[DFT-PBE] krutaite (copper diselenide), (001) surface plane, t_film = 12.0 Å: calculated bandgap energy = 0.00 eV; vs experiment: bulk CuSe2 (Pa-3): band gap 0 eV (a metal, no gap)
[hybrid DFT (HSE06)] SrCaTi2O6 in I-42m (remark: doubtful: it includes the strain energy of another functional's geometry): alloy formation enthalpy from the I4/mcm parent compounds SrTiO3 and CaTiO3 = 7.802 meV per atom
[DFT-PBEsol] Ti8CN3 in C222: average distance from C to its 6 nearest neighbors = 2.072 Å
[PBE0] MgZn2O3 in R3: calculated bandgap energy = 3.95 eV; vs experiment: MgZn2O3 (alloy, P63mc): band gap 3.99 eV (film, optical transmission)
[DFT (r2SCAN)] Li3Al2GaO6 in P31m, (10-10) surface plane, t_film = 9.3 Å: electron affinity = 3.61 eV
[DFT-PBE] MgZnO2 in P3m1, N substituting for O (site 1 of 8), dopant: N, 4.17%: total magnetic moment per cell = 1 Bohr magnetons
[DFT-PBEsol] Ta3GeSi5 in C2, (001) surface, 6.6 Å film: work function Φ = 4.34 eV
[DFT (LDA)] TiNiSi4 in R-3m, (11-20) surface, 7.3 Å film: work function Φ = 4.70 eV
[DFT-PBEsol] L12 MnNi3: lattice parameter along the a axis = 3.505 Å, ρ = 8.911 g/cm^3, mean nearest-neighbour (NN) spacing = 2.478 Å, minimum atomic pair distance r_min = 2.478 Å; vs experiment: a = 3.593 Å (L1_2)
[DFT-PBE] BaSiN2 in Cmce, (001) surface plane, t_film = 11.5 Å: mean nearest-neighbour (NN) spacing = 1.979 Å, film thickness t from the outermost nuclear positions = 10.16 Å, minimum atomic pair distance r_min = 1.653 Å
[DFT-PBE] MoCo2B4 in Immm, (100) surface plane, t_film = 4.5 Å: net magnetization = 0.17 μB/atom
[revPBE+D3(BJ)] CuPt-ordered InGaSb2 in R3m, neutral Ga antisite on the Sb site (next to 1 Ga and 3 In), 28-atom host supercell, chemical potentials taken from the elemental phases (remark: doubtful: it includes the strain energy of another functional's geometry): formation energy E_f = 1.23 eV
[DFT (r2SCAN)] Hf3CN2 in C2/c, O substituting for N (site 1 of 2), sublattice concentration 1/12: DOS within ~0.4 eV of E_F = 0.224 states/eV per atom
[DFT (r2SCAN)] Hf3Zr2N5 in Immm, (010) surface plane, t_film = 4.5 Å: DOS within ~0.2 eV of E_F = 0.445 states/eV per atom
[DFT (LDA)] rock-salt ZrC in Fm-3m, (001) surface, 7.0 Å film (remark: doubtful: it includes the strain energy of another functional's geometry): surface energy σ = 2.04 J m⁻²; vs experiment: ZrC (Fm-3m): mean surface energy 0.9 J/m²
[DFT-PBEsol] Cd4S3Se in P3m1, neutral Se antisite on the S site (site 2 of 3), 32-atom host supercell, chemical potentials taken from the elemental phases: formation energy E_f = 0.16 eV